Simulation summary

Task: estimate the PET-OMAD-S (machine-learned potential) result for Sr3Cu2Mg2P4 (P-3m1).
Answer: formation energy -0.9 eV/atom

Task: estimate the r2SCAN result for ScIrCu6 (Fm-3m).
Answer: resistivity at 300 K 49 μΩ cm

Task: estimate the PBEsol result for TaNbMn (Imma).
Answer: volume 16 Å³/atom

Q: What does PBEsol give for InAlSe2 (R3m)?
A: The volume is 23 Å³/atom.

Task: estimate the HSE06 result for CrReB2 (Amm2, No. 38) (remark: without LO-TO splitting).
Answer: highest zone-center phonon 784 cm-1

Task: estimate the PET-OMat-S (machine-learned potential) result for CuNiLa2C (P4/mmm, No. 123).
Answer: lowest optical phonon at the zone centre (negative if imaginary) 56.07 cm⁻¹

Task: estimate the PBEsol result for Ca4N2HCl (R-3m, No. 166).
Answer: electron effective mass 0.77 m_e

Task: estimate the LDA result for TiMoSSe3 (P3m1).
Answer: density of states within about 0.2 eV of the Fermi level 0.331 states/eV per atom

Task: estimate the rev-vdW-DF2 result for MnIr5 (P2/m).
Answer: density of states within about 0.4 eV of the Fermi level 0.953 states/eV per atom, spin polarisation near the Fermi level 18.70 % and largest spin moment on one atom 2.471 μB

Experimentally, NbNi2Ga (Fm-3m) has a band gap of 0 eV (a metal, no gap).
Q: What does HSE12s give for Heusler NbNi2Ga (Fm-3m)?
A: The computed band gap is 0.0 eV.

Task: estimate the r2SCAN result for Mg3ScAg4 (P4/mmm).
Answer: resistivity from phonons at 300 K (in the basal plane) 11.48 μΩ cm, resistivity from phonons at 300 K (along c) 10.06 μΩ cm, electron-phonon coupling constant λ 0.297 and electrons' mean free path at 300 K 10.55 nm

Experimentally, PoO2 (Fm-3m) has a volume of 14.93 Å³/atom (diffraction).
Task: estimate the HSE06 result for PoO2 (Fm-3m).
Answer: volume 13 Å³/atom

Task: estimate the HSEsol result for Zn3Hf (Pm-3m, No. 221).
Answer: density of states within about 0.2 eV of the Fermi level 0.503 states/eV per atom and mean Fermi velocity 5.885 10⁵ m/s

Q: What does HSE06 give for ZnMgSr2 (R3m, No. 160)?
A: The density of states within about 0.2 eV of the Fermi level is 0.853 states/eV per atom and the mean Fermi velocity is 4.471 10⁵ m/s.

Task: estimate the r2SCANh result for HfHgAg2STe3 (Cm, No. 8).
Answer: volume 31 Å³/atom

Task: estimate the r2SCAN result for yttrium dialuminide (P6/mmm, No. 191) (+2% biaxial strain parallel to (0001), zero out-of-plane strain).
Answer: density of states within about 0.2 eV of the Fermi level 0.402 states/eV per atom, mean Fermi velocity 6.161 10⁵ m/s and mean in-plane stress, positive in tension 3.931 GPa